Simulation summary

DFT (PBEsol) run on ScS (P6_3/mmc) finished: volume = 17.4 Å³/atom; vs experimental value: ScS (Fm-3m): volume = 17.23 Å³/atom (diffraction)
DFT (PBEsol) run on CsO4Br (I4_1/amd) finished: volume = 20.1 Å³/atom; vs experimental value: volume = 20.42 Å³/atom (diffraction)
HSE06+D3 run on TlCl2Br (Cm) finished: volume = 31.1 Å³/atom
DFT (r2SCAN) run on Fe2Co2Al7 (C2/m) finished: volume = 13.2 Å³/atom
DFT (r2SCAN) run on NaLiMnI2Br2 (C2) finished: volume = 33.8 Å³/atom
PET-OMat-S (machine-learned potential) run on Na4C4PN3 (Fmm2) finished: volume = 18.7 Å³/atom
MACE-MPA-0 (machine-learned potential) run on CrIr4 (I4/m) finished: volume = 14.1 Å³/atom
SevenNet-0 (machine-learned potential) run on 2H-Au finished: volume = 18.2 Å³/atom; vs experimental value: volume = 17.77 Å³/atom (diffraction)
DFT (LDA) run on Li5Sc3 (Cmmm) finished: volume = 19.3 Å³/atom
PET-MAD-S 1.6 (machine-learned potential) run on Sc4PSeS2 (Imma) finished: volume = 18.7 Å³/atom
r2SCAN+rVV10 run on C1b MnPtSn finished: volume = 19.7 Å³/atom; vs experimental value: volume = 20.48 Å³/atom (diffraction)
DFT (r2SCAN) run on YIrSi3 (I4mm) finished: volume = 17.0 Å³/atom